NbO2 (I41/a, no. 88)
functional: r²SCAN
computed band gap: 0.51 eV
observed: NbO2 (distorted rutile, body-centred tetragonal, I41/a): band gap = 0.88 eV (film, resistance versus temperature)

In7P3As3Sb (Imm2, no. 44), +3.38% [100]/[001] shear strain
functional: evGW@r²SCAN
computed smallest direct gap: 0.497 eV